Computed values

We ran DFT (r2SCAN) on VB2AsO8 (P-4) and found that its frequency of the lowest-lying optical mode is 68 cm-1 and its spectral width with ε′ < 0 between 770 and 1250 cm⁻¹ is 196 cm-1.

We ran Boltzmann equation in r2SCAN+rVV10 on BiCuOSe (P4/nmm) (temperature: 300) and found that its mean relative phonon linewidth at 300 K (BTE, r2SCAN) is 13.81 %.

When NaInBiSb3 (Pnma) (temperature: 600, bands: hse06, doping: 19) is calculated with Boltzmann transport in two models of scattering (r2SCAN's bands fitted to HSE06's, with spin-orbit coupling), the two-signed thermopower at 600 K is 0.0 μV K⁻¹.

When Al$_5$C$_3$N (P6$_3$/mmc) is calculated with hybrid DFT (HSE06), the total magnetic moment per atom is 0.00 μB per atom.

When Ba₂CuTeO₆ (Cmc2₁, no. 36) is calculated with r2SCAN+U, the ρ$_{calc}$ is 6.52 g/cm^3.

When Ag$_2$ZnSiO$_4$ (Pc) is calculated with hybrid DFT (HSE06), the computed E$_g$^dir is 2.34 eV.

We ran r2SCAN+rVV10, for the best-conducting or the mean polarisation on Mg$_3$Zr$_4$N$_7$ (I4/mmm) and found that its energy of the lowest-lying plasmon mode for the most conducting or the mean polarization is 1.60 eV.

We ran hybrid DFT (HSE06) on Li$_2$TiS$_3$ (C2/m) and found that its computed E$_{gap}$ is 1.63 eV.

When the (10-13) facet of CaBeSi (P6$_3$/mmc) is calculated with DFT (r2SCAN), the work function Φ is 3.10 eV.

We ran DFT (r2SCAN) on Pd3SnO8 (Pmn21) and found that its ρ$_{calc}$ is 7.20 g/cm^3, its decomposition energy (negative if stable) is 16 meV per atom and its energy of cohesion is 3.98 eV/atom.

We ran DFT (r2SCAN) on ZrTa$_2$O$_7$ (C2) and found that its ρ$_{calc}$ is 6.70 g/cm^3, its decomposition energy (negative if stable) is 15 meV per atom and its energy of cohesion is 7.42 eV/atom.

We ran DFT (r2SCAN) on Mg$_3$In$_2$GaAs$_3$Se$_3$ (Pm) and found that its computed E$_{gap}$ is 0.94 eV.

When LiDy$_2$Si$_2$ (P4/mbm) is calculated with DFT (PBEsol) (remark: 4f moments left out), the total magnetic moment per atom is 0.00 μB per atom.

We ran r2SCAN+rVV10 on Mg$_2$NiCuSnSb (R3m) and found that its second-highest principal plasma energy divided by the highest is 1, its solar absorptivity of a planar surface is 40 %, its visible light transmission (VLT) at 10 nm film thickness is 62 %, its plasmonic quality factor −ε$_1$/ε$_2$ at 633 nm is 0.23, its reflectance R at λ = 633 nm is 39 % and its ΔR between polarizations at 633 nm is 9 points.

We ran DFT (r2SCAN) on Ac$_2$Ge$_2$O$_7$ (P-1) (temperature: 300) and found that its 4-phonon to total scattering rate ratio for heat-carrying modes (phonon BTE, r2SCAN, 300 K) is 12.5 % and its phonon MFP at 50% of cumulative κ$_L$ at 300 K from the Boltzmann transport equation with r2SCAN is 10.0 nm.

When In16O17 (Amm2) is calculated with derived from AMSET without the carriers' screening of phonons (r2SCAN's bands fitted to HSE06's, with spin-orbit coupling), and from the phonons' Boltzmann equation (r2SCAN), the n-type zT_max at 900 K with κ$_{lat}$ extrapolated from 300 K is 0.030.

We ran the Boltzmann equation for a metal (on r2SCAN's electron-phonon coupling, with PBEsol's spin-orbit correction) on HfAlB$_4$ (P6/mmm) (spin-orbit: if heavy) and found that its r2SCAN electron-phonon resistivity at 300 K, SOC-corrected where applicable is 11.13 micro-ohm cm, its phonon-limited electrical resistivity at 300 K in the lowest-resistivity direction is 11.01 micro-ohm cm, its resistivity anisotropy ρ$_{max}$/ρ$_{min}$ is 1.03, its electron mean free path λ at 300 K (r2SCAN, with any SOC correction) is 12.3 nm, its electron transport relaxation time τ$_{tr}$ at 300 K (Drude model, r2SCAN, incl. any SOC correction) is 13.6 fs and its 300 K resistivity of 8-nm-wide square nanowires from r2SCAN, corrected for spin-orbit interaction where applicable is 25.9 micro-ohm cm.

When LiHg$_2$InTe$_4$ (I-4) (temperature: 300) is calculated with Boltzmann equation in PET-MAD, on a structure that the potential relaxed and DFT didn't, the mean phonon thermal conductivity κ$_{ph}$ at 300 K from the Peierls-Boltzmann equation with a learned interatomic potential is 1.01 W m⁻¹ K⁻¹, the κ$_L$ along the highest-κ$_L$ direction (BTE, MLIP, 300 K) is 1.04 W m⁻¹ K⁻¹, the κ$_L$ along the lowest-κ direction at 300 K (MLIP, BTE) is 0.95 W m⁻¹ K⁻¹, the lattice thermal conductivity anisotropy ratio κ$_{max}$/κ$_{min}$ at 300 K (BTE, machine-learned potential) is 1.10, the average isotopically pure lattice thermal conductivity at 300 K (BTE, machine-learning potential) is 1.02 W m⁻¹ K⁻¹ and the MLIP-predicted mean relative line width of the phonon modes at 300 K from the Peierls-Boltzmann equation is 5.12 %.

When Rh$_3$PbBiS$_2$ (R-3m) is calculated with DFT (r2SCAN), the shear modulus is 41 GPa and the Young's modulus E is 109 GPa.

When MgNi$_2$Sb (Fm-3m) is calculated with DFT (PBEsol), the total magnetic moment per atom is 0.00 μB per atom.

We ran strained cells' levels (r2SCAN, without spin-orbit coupling) on tungsten oxytetrabromide (WOBr$_4$) (I4) (temperature: 600, bands: hse06, carriers: holes, doping: 19) and found that its hole deformation potential is 0.6 eV.

When chalcopyrite AgAlSe2 (I-42d) is calculated with DFT (r2SCAN), the cell volume per atom is 24.6 A^3/atom. When AgAlSe2 (I-42d) is measured, the volume is 23.83 Å³/atom (diffraction).

When La$_4$Se$_4$I (I4/m) is calculated with r2SCAN+rVV10, the ρ$_{calc}$ is 5.76 g/cm^3, the decomposition energy (negative if stable) is 84 meV per atom, the energy of cohesion is 5.37 eV/atom and the total DOS at the Fermi energy is 0.42 per eV per atom.

When Ba$_2$NiMoO$_6$ (Fm-3m) (temperature: 300) is calculated with Boltzmann equation in PET-OMat, on a structure that the potential relaxed and DFT didn't, the ratio of coherences' conductivity κ$_C$ to total lattice thermal conductivity at 300 K (Boltzmann equation, machine-learned force field) is 5.12 %, the four-phonon scattering fraction for heat-carrying phonons at 300 K (BTE, MLIP) is 8.8 %, the thermal-conductivity-weighted median phonon mean free path at 300 K from the BTE with a machine-learning interatomic potential is 25.8 nm, the κ$_L$ along a at 300 K (MLIP, BTE) is 5.60 W m⁻¹ K⁻¹, the κ$_L$ along b at 300 K (BTE, MLIP) is 5.60 W m⁻¹ K⁻¹ and the c-axis lattice thermal conductivity at 300 K from the Boltzmann transport equation with a machine-learned potential is 5.60 W m⁻¹ K⁻¹.

We ran hybrid DFT (HSE06) on MnGe$_2$O$_5$ (Pnma) and found that its computed E$_g$^dir is 2.43 eV, its ρ$_{calc}$ is 4.48 g/cm^3 and its decomposition energy (negative if stable) is 55 meV per atom.

We ran hybrid DFT (HSE06) on CuAu-type In$_{0.5}$Ga$_{0.5}$As and found that its computed E$_{gap}$ is 0.71 eV. When In0.5Ga0.5As (alloy) is measured, the band gap is 0.8 eV (polycrystal, 100 K, direct, n = 5e16 to 2.5e18 cm-3, photoconductivity).

When Cd$_2$SnSiAs$_4$ (I-4) is calculated with Boltzmann equation in r2SCAN+rVV10, the proportion of κ$_L$ due to wave-like phonon tunnelling at 300 K (Boltzmann equation, r2SCAN) is 1.23 %, the highest-to-lowest directional ratio of lattice thermal conductivity κ$_l$ at 300 K obtained by solving the BTE with r2SCAN force constants is 1.09, the smallest principal value of the lattice thermal conductivity tensor at 300 K from the Boltzmann transport equation with r²SCAN is 5.70 W m⁻¹ K⁻¹, the mean relative phonon linewidth at 300 K (BTE, r2SCAN) is 1.27 % and the mean phonon thermal conductivity κ$_{ph}$ at 300 K calculated using r2SCAN with van der Waals corrections is 6 W m⁻¹ K⁻¹.

We ran hybrid DFT (HSE06) on Ga$_2$PSe (P-3m1) and found that its computed E$_{gap}$ is 1.40 eV.

When ScTh2O2S3 (I4/mmm) is calculated with DFT (r2SCAN), the photon-energy span of the optically clear window above the lowest-lying plasmon mode is 0.00 eV, the width of the hyperbolic energy window is 0.59 eV, the chroma is 6, the CIE L* is 48, the CIELAB a* is -3 and the b* component in CIE L*a*b* color space is -6.

We ran Boltzmann equation in PET-MAD, on a structure that the potential relaxed and DFT didn't on AgPdAuO$_4$ (Pmc2$_1$) (temperature: 300) and found that its ratio of coherences' conductivity κ$_C$ to total lattice thermal conductivity at 300 K (Boltzmann equation, machine-learned force field) is 1.00 %, its four-phonon scattering fraction for heat-carrying phonons at 300 K (BTE, MLIP) is 8.0 %, its thermal-conductivity-weighted median phonon mean free path at 300 K from the BTE with a machine-learning interatomic potential is 39.7 nm, its κ$_L$ along a at 300 K (MLIP, BTE) is 33.21 W m⁻¹ K⁻¹, its κ$_L$ along b at 300 K (BTE, MLIP) is 10.21 W m⁻¹ K⁻¹ and its c-axis lattice thermal conductivity at 300 K from the Boltzmann transport equation with a machine-learned potential is 2.89 W m⁻¹ K⁻¹.

We ran G0W0@r2SCAN on Al$_2$GeO$_5$ (Pnnm) and found that its G0W0 Fermi surface complexity factor for holes is 1.4, its minimum directional hole effective mass (G₀W₀) is 1.86 m₀, its G0W0 hole effective mass along the heaviest direction is 10.47 m₀, its assured p-type complexity factor calculated with G0W0 is 1.4 and its assured valence-band density of states effective mass in the G0W0 approximation is 3.14 m₀.

When Dy2S3 (R-3c) is calculated with r2SCAN with independent particles and G0W0's gap, the Abbe number V$_d$ is 19.7, the variation of the optical absorption onset with polarisation is 0.02 eV, the IPA optical dielectric constant is 5.12, the photovoltaic efficiency limit for an absorber thickness of 500 nm is 0.0 % and the α at λ = 589 nm is 0.00 per μm. In experiments on Dy2S3 (γ, Th3P4-defect structure, I-43d), the electronic permittivity is 7.8.